First-principles data

Compound & Symmetry & Case & Theory & Remark & Result & expt. \\
\hline
PbO (lead(II) oxide) & P6$_{3}$mc, #186 & bismuth atom occupying a lead lattice site (Bi$_\text{Pb}$) (site 2 of 2), 1 in every 16 substituted & r²SCAN+rVV10 & - & a-axis length 3.983 Å; length of lattice vector c 12.10 Å; mean dopant-site bond length (CN = 4) 2.199 Å; relative change in volume per atom -0.743 % & - \\
Y3ScPt12 & P4/mmm & Ca substituting for Y (site 2 of 2), 1 in 6 & r2SCAN & - & a-axis length 4.071 Å; length of lattice vector c 16.24 Å; mean dopant-site bond length (CN = 12) 2.892 Å; relative change in volume per atom -0.250 % & - \\
CrLaOSe$_{2}$ & C2/m, #12 & - & PBEsol & - & a-axis length 11.61 Å; b-axis length 3.849 Å; length of lattice vector c 8.219 Å & - \\
MgNaSb & P4/nmm, #129 & silicon atom occupying an antimony lattice site (Si$_\text{Sb}$), 1 in every 16 substituted & r2SCAN & - & a-axis length 4.616 Å; length of lattice vector c 7.645 Å; mean dopant-site bond length (CN = 9) 3.027 Å; relative change in volume per atom -0.980 % & - \\
rock-salt CrN & Fm-3m & - & PBEsol & not the ground state & a-axis length 4.052 Å & a = 4.15 Å (cubic rock salt, 300 K) \\
Ga$_{2}$Na$_{2}$O$_{2}$SSe & Pm, #6 & - & r2SCAN & - & a-axis length 5.647 Å; b-axis length 3.734 Å; length of lattice vector c 7.252 Å & - \\
CuPd$_{6}$Pt & P4/mmm, #123 & zinc atom occupying a copper lattice site (Zn$_\text{Cu}$), 1 in every 4 substituted & r2SCAN & - & a-axis length 3.874 Å; length of lattice vector c 7.785 Å; mean dopant-site bond length (CN = 12) 2.722 Å; relative change in volume per atom 0.298 % & - \\
As$_{4}$Cu$_{3}$MgSr$_{2}$ & P$\bar{4}$m2, #115 & aluminum atom occupying an arsenic lattice site (Al$_\text{As}$) (site 2 of 3), 1 in every 16 substituted & r2SCAN & - & a-axis length 4.326 Å; length of lattice vector c 10.50 Å; mean dopant-site bond length (CN = 4) 2.519 Å; relative change in volume per atom -0.022 % & - \\
YB$_{4}$ (yttrium tetraboride) & P4/mbm, #127 & cadmium atom occupying an yttrium lattice site (Cd$_\text{Y}$), 1 in every 8 substituted & r2SCAN & - & a-axis length 7.108 Å; length of lattice vector c 4.037 Å; mean dopant-site bond length (CN = 18) 2.917 Å; relative change in volume per atom 0.617 % & - \\
Pt2Mg3 & C2/m & - & r2SCAN & - & a-axis length 7.696 Å; b-axis length 4.438 Å; length of lattice vector c 5.374 Å; crystal density 8.380 g/cm3; average nearest-neighbor distance 2.676 Å; mean Mg–neighbor distance (6 nearest neighbors) 2.756 Å & - \\
ordered Sn$_{0.5}$Ge$_{0.5}$ & Cm, #8 & - & r2SCAN & - & a-axis length 14.36 Å; b-axis length 4.325 Å; length of lattice vector c 6.140 Å & - \\
HfLaRh$_{2}$ & P4/mmm, #123 & - & r2SCAN & - & a-axis length 3.279 Å; length of lattice vector c 7.369 Å; crystal density 10.96 g/cm3; average nearest-neighbor distance 2.867 Å; minimum nearest-neighbour distance 2.760 Å & - \\
Mn$_{3}$Sc$_{2}$Zn$_{4}$ & Fmmm, #69 & - & r2SCAN & - & a-axis length 4.762 Å; b-axis length 8.352 Å; length of lattice vector c 12.93 Å; crystal density 6.667 g/cm3; average nearest-neighbor distance 2.548 Å; mean Zn–neighbor distance (13 nearest neighbors) 2.812 Å & - \\
ilmenite zinc metastannate & - & vanadium atom occupying a zinc lattice site, 25% V doping & r2SCAN & - & a-axis length 5.311 Å; length of lattice vector c 14.10 Å; mean dopant-site bond length (CN = 6) 2.138 Å; relative change in volume per atom 0.750 % & - \\
S$_{2}$Se$_{4}$Sn$_{2}$Zr & - & phosphorus atom occupying a selenium lattice site (P$_\text{Se}$) (site 4 of 4) in a sheet, 1 in every 12 substituted & r2SCAN & - & a-axis length 3.707 Å; b-axis length 20.04 Å; thickness t measured between outermost atomic centres 3.404 Å; mean dopant-site bond length (CN = 3) 2.557 Å; per-atom area change ΔA/A$_{0}$ -0.457 % & - \\
Ba$_{2}$MgSi$_{4}$Zn$_{3}$ & P$\bar{4}$m2, #115 & indium atom occupying a zinc lattice site (In$_\text{Zn}$) (4-fold site), 1 in every 12 substituted & r2SCAN & - & a-axis length 4.469 Å; length of lattice vector c 10.82 Å; mean dopant-site bond length (CN = 4) 2.763 Å; relative change in volume per atom 1.153 % & - \\
BaLaAu2Zn2 & P-3m1 & Al substituting for Zn, 1 in 8 & r2SCAN & - & a-axis length 4.627 Å; length of lattice vector c 8.362 Å; mean dopant-site bond length (CN = 3) 2.614 Å; relative change in volume per atom 0.460 % & - \\
Ga$_{3}$In$_{2}$P$_{4}$Sb & P1, #1 & - & r2SCAN & - & a-axis length 4.081 Å; b-axis length 4.081 Å; length of lattice vector c 16.89 Å & - \\
CuF$_{6}$LiSr & P312, #149 & chlorine atom occupying a fluorine lattice site (Cl$_\text{F}$), 1 in every 18 substituted & HSE06 & - & a-axis length 5.197 Å; length of lattice vector c 5.264 Å; mean dopant-site bond length (CN = 2) 2.373 Å; relative change in volume per atom 3.256 % & - \\
rock salt gallium nitride & Fm$\bar{3}$m, #225 & chlorine atom occupying a nitrogen lattice site (Cl$_\text{N}$), 1 in every 27 substituted & r2SCAN & - & a-axis length 4.271 Å; mean dopant-site bond length (CN = 6) 2.363 Å; relative change in volume per atom 3.916 % & - \\
Ba$_{2}$H$_{3}$I & P$\bar{3}$m1, #164 & strontium atom occupying a barium lattice site (Sr$_\text{Ba}$), 12.5% Sr doping & HSE06 & - & a-axis length 4.467 Å; length of lattice vector c 8.047 Å; mean dopant-site bond length (CN = 4) 2.477 Å; relative change in volume per atom -1.937 % & - \\
CoS (cobalt(II) sulfide) & P$\bar{3}$m1, #164 & iron atom occupying a cobalt lattice site (Fe$_\text{Co}$), 1 in every 18 substituted & r2SCAN & - & a-axis length 3.304 Å; length of lattice vector c 5.210 Å; mean dopant-site bond length (CN = 8) 2.379 Å; relative change in volume per atom -0.081 % & - \\
zirconium carbosulfide MAX phase & - & - & r2SCAN & - & a-axis length 3.428 Å; length of lattice vector c 12.20 Å; crystal density 6.061 g/cm3; average nearest-neighbor distance 2.418 Å; minimum nearest-neighbour distance 2.327 Å & a = 3.412, c = 12.145 Å (powder XRD), density = 6.2 g/cm³ \\
FePd$_{5}$Sb & P4/mmm, #123 & osmium atom occupying an iron lattice site (Os$_\text{Fe}$), 1 in every 4 substituted & PBEsol & - & a-axis length 3.895 Å; length of lattice vector c 7.417 Å; mean dopant-site bond length (CN = 12) 2.734 Å; relative change in volume per atom 0.396 % & - \\